Simulation summary

Task: estimate the PBE+D3(BJ) result for selenium (P3_121) (ε_biax = -2% in the (0001) plane).
Answer: energy relative to the unstrained cell 2.231 meV/atom and mean in-plane stress, positive in tension -0.704 GPa

Q: What does GW (G₀W₀@PBE) give for TiSiC2 (R3m)?
A: The computed smallest direct gap is 1.935 eV.

Task: estimate the hybrid DFT (HSE06) result for Ge2BiSbTe5 (R3m).
Answer: computed smallest direct gap 0.493 eV

Q: What does WC give for AgZn (P4/mmm) (initial space group P4/mmm)?
A: The density of states within about 0.2 eV of the Fermi level is 0.243 states/eV per atom and the mean Fermi velocity is 14.33 10⁵ m/s.

Q: What does PET-OMAD-S (machine-learned potential) give for Sr2ScVO6 (P4/mmm)?
A: The volume is 12 Å³/atom.

Task: estimate the LAK result for wurtzite indium antimonide.
Answer: volume 38 Å³/atom
As measured, InSb (F-43m) has a volume of 33.98 Å³/atom (diffraction).

Q: What does BLYP give for BiCuSeO (P4/nmm) (at 10 GPa)?
A: The computed smallest direct gap is 0.787 eV.

Task: estimate the DFT (PBE) result for HfGe2NbO8 (C222) (under uniaxial strain of +2.4% in the [010] direction, other dimensions fixed).
Answer: density of states within about 0.4 eV of the Fermi level 0.220 states/eV per atom, energy relative to the unstrained cell 3.127 meV/atom and uniaxial stress, positive in tension 3.699 GPa

Q: What does MACE-MPA-0 (machine-learned potential) give for Sr2HfTiO6 (Amm2)?
A: The lowest optical phonon at the zone centre (negative if imaginary) is 69.56 cm⁻¹.

Task: estimate the MACE-MPA-0 (machine-learned potential) result for Fe12Pt3Pd (I4/mmm) (uniaxially strained by +1% along [001]).
Answer: volume 13 Å³/atom

Q: What does MACE-MPA-0 (machine-learned potential) give for gallium ferrite (R32)?
A: The shear modulus (Hill average) is 66.23 GPa and the Young's modulus (Hill average) is 171.2 GPa.

Task: estimate the GFN1-xTB (tight binding) result for W4GaS8 (F-43m) (ε_biax = +1.5% in the (001) plane).
Answer: volume 18 Å³/atom

Q: What does CHGNet 0.3.0+D3(BJ) (machine-learned potential) give for PbSiC2 (R3m) (ε_biax = -1% in the (0001) plane)?
A: The energy relative to the unstrained cell is 1.853 meV/atom and the mean in-plane stress, positive in tension is -2.226 GPa.

Task: estimate the DFT (PBEsol) result for MgNb2O6 (P42/mnm) (remark: doubtful: the k-points may have missed a band edge, or a crossing of bands).
Answer: electron effective mass 1.63 m_e

Q: What does rev-vdW-DF2 give for GePbCSn (R3m)?
A: The volume is 24 Å³/atom.

Q: What does DFT (PBE) give for YCu (Pm-3m)?
A: The volume is 21 Å³/atom.